PBE+D3(BJ) predicts that the (001) surface of GeSiO4 (space group C2, no. 5) (6.3 Å thick) has an ionization potential (IP) of 8.07 eV.

GGA-PBE predicts that the (110) surface of germanium (14.3 Å layer with hydrogen surface passivation) has an ionization potential (IP) of 4.35 eV.

GGA-PBE gives a (100)-oriented film of gallium oxide (≈12-Å-thick layer) an ionization potential (IP) of 7.01 eV.

GGA-PBEsol predicts that the (11-20) surface of ilmenite CdSnO3 (space group R-3) (8.2 Å film) has an ionization potential (IP) of 6.90 eV.

RPBE predicts that the (010) surface of monoclinic hafnium oxide (space group P21/c, no. 14) (7.7 Å thick) has an ionization potential (IP) of 3.38 eV.

PBEsol+D3(BJ) gives a freestanding sheet of Sb2SeTe2 (space group R3m, no. 160) (3-layer-thick film) (remark: doubtful) an ionization potential (IP) of 4.33 eV.

HSE predicts that a freestanding sheet of β-gallium selenide (space group P63/mmc, no. 194) (3-layer-thick film) has an ionization potential (IP) of 5.76 eV. Measurements on GaSe (P-6m2) find an ionisation energy of 5.4 eV (ultraviolet photoemission in ultrahigh vacuum).

DFT-LDA gives the (001) surface of calcium molybdate (space group I41/a, no. 88) (13.8 Å thick) an ionization potential (IP) of 7.63 eV.

revPBE predicts that a neutral Se vacancy (next to 1 Bi and 5 Sb) in a sheet of BiSb3Se2Te4 (20-atom cell) has an ionization potential (IP) of 4.39 eV.

HSE predicts that a freestanding sheet of MgSbSe3 (space group R-3, no. 148) (3-layer-thick film) has an ionization potential (IP) of 6.42 eV.

DFT-LDA gives the (11-20) surface of bismuth antimonide (space group R3m, no. 160) (11.0 Å thick) an ionization potential (IP) of 4.57 eV.

PBE+D3(BJ) predicts that the (110) surface of cadmium oxide (space group F-43m, no. 216) (14.6 Å thick) has an ionization potential (IP) of 5.66 eV.